crystal; space group; case; lab value; functional; remark; result
ScInGa2O6; R3; -1% biaxial strain in the (0001) plane; -; DFT (LDA); -; lattice strain Δd/d0 of the (0001) planes 0.982 %
AlY₃O₆; Cm, monoclinic; -; -; MACE-MPA-0+D3(BJ) (machine-learned potential); -; average volume per atom 14.4 Å^3/atom
HfSiC₂; P3m1, trigonal; P3m1 site ordering, fraction of unlike pairs = 12%; -; DFT (PBEsol); -; enthalpy of formation -0.13 eV atom⁻¹
trigonal Te; P3221; -0.8% uniaxial strain along [11-20]; -; PET-OMAD-S+D3(BJ) (machine-learned potential); doubtful; "strain energy -0.009 meV/atom; stress along the uniaxial loading direction (positive for tension) -0.008 GPa"
HfFe6Ge6; P6/mmm; spins alternating (0001) planes; HfFe6Ge6 (P6/mmm): ordered moment = 1.9 μB (for Fe, at a low temperature, by neutron diffraction, on a powder); DFT (PBEsol); -; "average DOS within approximately ±0.4 eV of the Fermi level 0.847 states/eV per atom; highest spin moment of any atom 1.506 Bohr magnetons; energy difference E − E(FM start) -24.70 meV per Fe atom"
titanium orthosilicate; C2, monoclinic; (001) plane strained biaxially by +0.5%; -; DFT (PBE); -; "length of lattice vector a 5.672 Å; b lattice parameter 9.824 Å; length of lattice vector c 9.116 Å; volumetric mass density 1.830 g cm⁻³; average nearest-neighbor distance ⟨dNN⟩ 1.682 Å; shortest bond length from Ti to its first coordination sphere 1.815 Å"
SrCo3Ni6As5; P63/mmc; -; -; DFT (PBE); -; enthalpy of formation -0.40 eV atom⁻¹
BiSbSe₃; R3m, rhombohedral; -; -; MACE-MPA-0+D3(BJ) (machine-learned potential); without LO-TO splitting; highest-frequency Γ mode without LO–TO splitting 202 cm^-1
Al₄AuMn; I422, tetragonal; ε_[001] = +1.5%, uniaxial; -; DFT (PBE); -; "average DOS within approximately ±0.2 eV of the Fermi level 0.428 states/eV per atom; spin polarization near the Fermi level 9.82 %; highest spin moment of any atom 2.084 Bohr magnetons; stress along the uniaxial loading direction (positive for tension) 1.105 GPa"
TiMg₂GeO₆; R3, rhombohedral; -; -; DFT (PBE); -; "volumetric mass density 4.268 g cm⁻³; average nearest-neighbor distance ⟨dNN⟩ 1.917 Å; length of lattice vector a 5.064 Å; length of lattice vector c 13.94 Å; mean Ti-site bond distance (CN = 6) 1.992 Å"
Ba2AsVO6; Pm; on the lattice of Ba2SbVO6; -; DFT (r2SCAN); doubtful: the k-mesh, or the interpolation on it, may be too coarse; highest spin moment of any atom 0.456 Bohr magnetons
ZrHfSr₂O₆; Pmna, orthorhombic; -; -; DFT (PBEsol); doubtful; orientationally averaged effective hole mass (harmonic average) 2.215 m0